Within MACE-MPA-0 (machine-learned potential), Bi2ZnO6 in C2, no. 5 is found to have a volume of 14 Å³ per atom. Hg2Pb3S2Te3 in Cm, no. 8 (ε_[010] = +0.8%, uniaxial) was studied in GGA-PBEsol, where its volume equals 28 Å³ per atom. Ti3SiB in Cmcm, no. 63 (at 2 gigapascals) was studied in GGA-PBEsol (remark: doubtful: it relaxed to a cell whose proportions differ from the given one's by over 8%), where its volume equals 14 Å³ per atom. Within r²SCAN, W in Im-3m, no. 229 is found to have a volume of 16 Å³ per atom. Measurements on it find a volume of 15.85 Å³/atom (298 K, diffraction). Within r²SCAN, Ga2Co4FeMn in R3m, no. 160 (R3m-ordered, unlike-pair fraction 75%) is found to have a volume of 12 Å³ per atom. Within r²SCAN+rVV10, GeSc4STe6 in P-3m1, no. 164 is found to have a volume of 28 Å³ per atom. AgRbBr3 in I4/m, no. 87 (ε_[100] = +1%, uniaxial) was studied in PET-MAD-S 1.6 (machine-learned potential) (remark: doubtful), where its volume equals 31 Å³ per atom. Within r²SCAN, Rh2Re2Ba2As3P in C2, no. 5 (at 4.5 gigapascals) is found to have a volume of 20 Å³ per atom. C14H8CuN6O2 in P-1, no. 2 (at 3 gigapascals) was studied in rVV10, where its volume equals 9 Å³ per atom. Experiment gives C14H8CuN6O2 (P-1) at ambient pressure a volume of 10.46 Å³/atom (100 K, diffraction). BiGd2O2 in I4/mmm, no. 139 (+2% biaxial strain parallel to (001)) was studied in CHGNet 0.3.0 (machine-learned potential), where its volume equals 21 Å³ per atom. MoFe2Ge in Ama2 was studied in r²SCAN, where its volume equals 14 Å³ per atom. ZnPbMgSe3 in P3m1, no. 156 was studied in GGA-PBEsol, where its volume equals 22 Å³ per atom. Within r²SCAN, Al7PSb6 in I-4m2, no. 119 is found to have a volume of 28 Å³ per atom. Within HSE06+D3, CF4 phase II (at 3 gigapascals) (remark: doubtful: the pseudopotential, basis or grid may have caused an error) is found to have a volume of 11 Å³ per atom. Experimentally, CF4 (C2/c) at ambient pressure has a volume of 13.28 Å³/atom (diffraction). Within SevenNet-0 (machine-learned potential), Al2Ga5InAs8 in C2, no. 5 (at 4.5 gigapascals) is found to have a volume of 23 Å³ per atom. Within GGA-PBEsol, Ga4Co5Fe in P4/mmm, no. 123 (+0.8% biaxial strain parallel to (100)) is found to have a volume of 11 Å³ per atom.